In₂AlP₂As (space group I4̄m2, no. 119) by M06-SX -> computed minimum direct band gap 1.825 eV
half-Heusler NbRhSn, uniaxial strain ε = +0.75% along [111] by HSE06 -> computed minimum direct band gap 1.523 eV
Sb₂SnSe₅ (space group P1, no. 1), (001) in-plane biaxial strain of -2.4%, no out-of-plane cell relaxation by HISS -> computed minimum direct band gap 2.513 eV
Cs₂PdSe₂ (space group Immm, no. 71), using the Cs₂PdS₂ cell parameters by HSE06 -> computed minimum direct band gap 2.548 eV
LiTlZrF₆ (space group P312, no. 149), (0001)-plane biaxial strain: +1.5% by HSE06 -> computed minimum direct band gap 6.934 eV
Pb2ZnI6 (space group P-31m) by DSH -> computed minimum direct band gap 3.691 eV
ordered ZnS₀.₆Se₀.₂Te₀.₂ (space group R3m, no. 160) by HSE06 -> computed minimum direct band gap 1.231 eV
LaAu₂InO₄ (space group P3̄m1, no. 164) by HSE06 -> computed minimum direct band gap 2.201 eV
pyrite-type ZnO₂ by HSE06 -> computed minimum direct band gap 4.601 eV
CdHfO3 (space group R-3), +2.4% biaxial strain in the (10-10) plane by r2SCAN50 -> computed minimum direct band gap 7.839 eV
MgCu2SiS4 (space group Pmn21), -1.2% biaxial strain in the (010) plane by LDA -> computed minimum direct band gap 1.756 eV; vs experimental value: unstrained MgCu2SiS4 (orthorhombic, Pmn21): band gap = 3.2 eV
MgGeN₂ (space group P3m1, no. 156), uniaxial strain ε = -3% along [0001] by PBE0 -> computed minimum direct band gap 2.173 eV; vs experimental value: MgGeN2 (Pna21): band gap = 4.28 eV (film, optical transmittance)
LaScO3 (space group P-6m2), on the lattice of LaYO3 by DD-r2SCANH+SOC -> computed minimum direct band gap 4.451 eV; vs experimental value: unstrained LaScO3 (Pnma): band gap = 6.0 eV (onset of optical conductivity)
LiMg₂NS (space group P4/mmm, no. 123) by LDA -> computed minimum direct band gap 2.256 eV
ordered Fr₃SeI₀.₅Br₀.₅ (space group P6̄m2, no. 187) by HSE12 -> computed minimum direct band gap 2.428 eV
KBa2BiO5 (space group Immm), -1% biaxial strain in the (010) plane by WC -> computed minimum direct band gap 1.647 eV